{"formula": "chalcopyrite CuGaTe2", "sg": "I-42d, #122", "case": "antimony incorporated on the tellurium sublattice, substituted fraction x = 1/16", "xc": "PBEsol+D3(BJ)", "calculated widest gap near the Fermi level [eV]": 0.233, "calculated gap between filled and empty levels [eV]": 0.000, "lab value": "undoped CuGaTe2 (chalcopyrite, I-42d): band gap 1.23 eV"}
{"formula": "Bi2GeO5", "sg": "Cmc21, #36", "case": "neutral fluorine at an interstitial site, 32-atom supercell", "xc": "DFT-PBEsol", "calculated widest gap near the Fermi level [eV]": 2.299, "calculated gap between filled and empty levels [eV]": 0.071, "lab value": "Bi2GeO5 (orthorhombic, Cmc21): optical gap 3.35 eV (powder, nanostructure, from absorption edge near 370 nm, nanosheet microflowers, UV-vis diffuse reflectance)"}
{"formula": "β-HGaO2", "case": "tin incorporated on the gallium sublattice, substituted fraction x = 1/8", "xc": "DFT (LDA)", "calculated widest gap near the Fermi level [eV]": 2.448, "calculated gap between filled and empty levels [eV]": 0.000, "lab value": "HGaO2 (Pnma): band gap 5.27 eV (film)"}
{"formula": "indium gallium nitride (InGaN2)", "sg": "R3m, #160", "case": "neutral indium-on-gallium antisite defect, 28-atom supercell", "xc": "PBE0@PBE", "calculated widest gap near the Fermi level [eV]": 1.813, "calculated gap between filled and empty levels [eV]": 1.813, "lab value": "In0.5Ga0.5N (alloy, wurtzite, P63mc): band gap 1.75 eV (film, 295 K, optical absorption)"}
{"formula": "lanthanum gallium scandium oxide (LaGaSc2O6)", "sg": "R3, #146", "case": "neutral oxygen self-interstitial, 40-atom supercell", "xc": "HSE06+D3(BJ)", "calculated widest gap near the Fermi level [eV]": 5.972, "calculated gap between filled and empty levels [eV]": 5.972}
{"formula": "lead zirconium titanium oxide (Pb2ZrTiO6)", "sg": "P4mm, #99", "case": "antimony incorporated on the titanium sublattice, substituted fraction x = 1/4", "xc": "DFT-r2SCAN", "calculated widest gap near the Fermi level [eV]": 2.364, "calculated gap between filled and empty levels [eV]": 0.000}
{"formula": "Ge3Si3N8", "sg": "P-6, #174", "xc": "mBJ", "calculated widest gap near the Fermi level [eV]": 4.465, "calculated gap between filled and empty levels [eV]": 4.465}
{"formula": "wurtzite MgTe", "sg": "P63mc", "case": "P substituting for Te, under -0.75% of biaxial strain in the (0001) plane, 12.5% P", "xc": "HSE03", "calculated widest gap near the Fermi level [eV]": 2.754, "calculated gap between filled and empty levels [eV]": 0.000, "lab value": "undoped MgTe (β, wurtzite, P63mc): band gap 3.49 eV (direct)"}
{"formula": "sphalerite (ZnS)", "case": "copper incorporated on the zinc sublattice, doped with 12.5% copper", "xc": "DFT-PBEsol", "remark": "doubtful: a missing or small moment may come from starting with too little spin, or none", "calculated widest gap near the Fermi level [eV]": 1.810, "lab value": "undoped ZnS (β, F-43m): band gap 3.6 eV (0 K)"}
{"formula": "Sn3GeO8", "sg": "Immm, #71", "case": "neutral oxygen vacancy defect (site 1 of 3), 24-atom supercell", "xc": "DFT (LDA)", "calculated widest gap near the Fermi level [eV]": 0.873, "calculated gap between filled and empty levels [eV]": 0.873}
{"formula": "Al2AsP", "sg": "P-4m2", "xc": "PBE0@PBE", "calculated widest gap near the Fermi level [eV]": 2.543, "calculated gap between filled and empty levels [eV]": 2.543}
{"formula": "WSeS", "sg": "P-6m2, #187", "case": "vanadium incorporated on the tungsten sublattice (next to 3 S and 3 Se), doped with 25% vanadium", "xc": "PBE0", "calculated widest gap near the Fermi level [eV]": 0.869, "calculated gap between filled and empty levels [eV]": 0.869, "net spin moment of the cell [μB]": 1, "largest spin moment on one atom [μB]": 1.145, "lab value": "WSeS (P3m1): optical gap 1.89 eV (film, 1 layer, 4 K, reflectance contrast and photoluminescence)"}